DFT results

## Ca(O2)2 [C2/m]
r²SCAN+rVV10 results
density: 2.73 g/cm³
energy above competing phases: 129 meV/atom
cohesive energy: 3.96 eV/atom
states at Fermi level: 0.05 per eV per atom

## Pt7Pb [I4/mmm]
r²SCAN results
bulk modulus: 225 GPa

## Au2GaAl [P21/m]
r²SCAN results
density: 11.64 g/cm³
energy above competing phases: -2 meV/atom
cohesive energy: 3.63 eV/atom
states at Fermi level: 0.23 per eV per atom

## BaCuSF [Cmcm]
r²SCANh results
energy of formation: -2.32 eV/atom

## FeBr2·2H2O [Cm]
r²SCAN+U+rVV10 results
density: 3.08 g/cm³

## LiFePd2 [Fm-3m]
GGA-PBE results
volume: 13.8 Å³/atom

## D03 YMg3
r²SCAN results
net moment: 0.00 μB/atom

## Lu3H2O3F [P4_2mc], gap: HSE06, wavelength: 589, thickness: 500
r²SCAN+rVV10 with independent particles and HSE06's gap, at long wavelengths results
long-wave refractive index by independent particles: 1.99
long-wave birefringence by independent particles: 0.011

## NaIn2GaF6 [Fm-3m]
HSE results
computed least direct gap: 4.08 eV

## CoBrCl [Pmn2_1]
r²SCAN results
density: 4.43 g/cm³
energy above competing phases: 66 meV/atom
cohesive energy: 3.22 eV/atom

## Hg2HfF6 [C2/m]
HSE results
energy of formation: -2.77 eV/atom

## Nb2Ni3Ga [P6_3/mmc]
GGA-PBE results
volume: 13.6 Å³/atom

## FeRuSi [Pnma]
GGA-PBEsol results
computed band gap: 0.00 eV

## Ca2MgSi2O7 [P-1]
r²SCAN results
volume: 11.9 Å³/atom
experiment: Ca2MgSi2O7 (P-421m): volume = 12.81 Å³/atom (diffraction)

## solid hydrogen peroxide (H2O2)
HSE results
computed band gap: 7.18 eV

## V3HBr5 [Cmcm]
r²SCAN+U+rVV10 results
volume: 24.1 Å³/atom